Y6Ga2O (space group P21/c) | r2SCAN | net spin moment: 0.44 Bohr magnetons per atom
tetragonal ZrRuOsSi (space group P4/nmm) | r2SCAN | elastic shear modulus: 111 GPa | Young's modulus: 290 GPa
tetragonal TlCuS (space group P4/nmm) | r2SCAN | average volume per atom: 21.3 Å³/atom
hexagonal BiTa₇O₁₉ (space group P6̄c2) | HSE06 | calculated lowest direct bandgap: 4.52 eV
cubic GaAs | DD-r2SCANH with spin-orbit coupling | calculated band-gap energy: 1.26 eV; vs experiment: band gap = 1.42 eV (zincblende, 300 K, spectroscopic ellipsometry)
half-Heusler ZrCoAs | r2SCAN | net spin moment: 0.00 Bohr magnetons per atom
monoclinic Cu₄CdZnO₈ (space group P2/c) | Boltzmann equation in r2SCAN | coherence fraction κ_C/(κ_P + κ_C) at 300 K from r2SCAN BTE calculations: 27.86 % | ratio of largest to smallest principal lattice thermal conductivity at 300 K from the phonon Boltzmann equation at the r²SCAN level: 1.32 | r2SCAN BTE phonon thermal conductivity κ_ph in the direction of poorest heat conduction at 300 K: 1.94 W/m·K | mean relative phonon linewidth at 300 K (BTE, r2SCAN): 3.76 % | lattice thermal conductivity (κ_xx + κ_yy + κ_zz)/3 at 300 K (r2SCAN, BTE): 2.23 W/m·K
L11 PtCu, (011̄5) surface | r2SCAN | vacuum work function: 5.00 eV
trigonal Fe₇Co₂ (space group P3̄m1) | r2SCAN | net spin moment: 2.45 Bohr magnetons per atom
monoclinic Re₈OsPt (space group P2₁/m) | a learned potential, on a structure that the potential relaxed and DFT didn't | MLIP-relaxed volume (no DFT relaxation): 14.52 Å³/atom | E_f (MLIP energy and geometry, not DFT-relaxed): -0.107 eV per atom | MLP-predicted formation energy with respect to competing phases for a structure relaxed by the MLP only, without DFT: 10 meV per atom
PtSiS (space group P213), (100) surface | r2SCAN+rVV10 | surface energy σ: 1.53 J/m^2
orthorhombic ZrTe₃ (space group Cmcm), (061) surface | r2SCAN+D4 | surface energy σ: 0.17 J/m^2
CaBi2O6 (space group P-31m) | HSE06 | calculated lowest direct bandgap: 2.83 eV
cubic Ba₃Bi₄O₁₂ (space group Im3̄m), wavelength: 633, thickness: 10 | PBEsol, for the best-conducting or the mean polarisation | lowest plasmon resonance energy (max-conductivity or avg. polarization): 1.46 eV
trigonal Li₄Cu₂Te₃ (space group P3̄m1) | r2SCAN+D4 | E_f: -0.73 eV per atom
monoclinic GeO₂ (space group C2/c) | HSE06 | calculated band-gap energy: 5.12 eV; vs experiment: GeO2 (rutile, P42/mnm): band gap = 4.68 eV (10 K, optical absorption)
triclinic As₂O₂S (space group P1) | r2SCAN+rVV10 | calculated density: 3.45 g cm⁻³ | energy relative to competing phases: 31 meV per atom | energy of cohesion: 3.87 eV per atom
orthorhombic Bi₂SeS₂ (space group Pnma) | r2SCAN+rVV10 | average volume per atom: 26.1 Å³/atom
orthorhombic Cs₄Mg₃Br₂Cl₈ (space group Cmce) | r2SCAN | calculated density: 3.28 g cm⁻³ | energy relative to competing phases: 3 meV per atom | energy of cohesion: 3.44 eV per atom
monoclinic SnNbO₄ (space group Cm) | r2SCAN+rVV10 | incompressibility: 161 GPa
rhombohedral Sn₃GeS₄ (space group R3) | r2SCANh, of the electrons alone, at long wavelengths | birefringence: 0.072 | optical index n: 2.868
orthorhombic Cs₃AlBi₂ (space group Immm) | r2SCAN+rVV10 | average volume per atom: 50.9 Å³/atom
tetragonal KMn₂HTe₂ (space group P4/mmm) | r2SCAN+rVV10 | maximum local magnetic moment: 3.79 μ_B | magnetisation μ_0M: 0.00 T | ferromagnetic stabilization energy relative to the lowest competing magnetic order: -315 meV per magnetic atom
cubic HfTiNb₂ (space group F4̄3m), (310) surface | PBEsol | surface energy σ: 2.07 J/m^2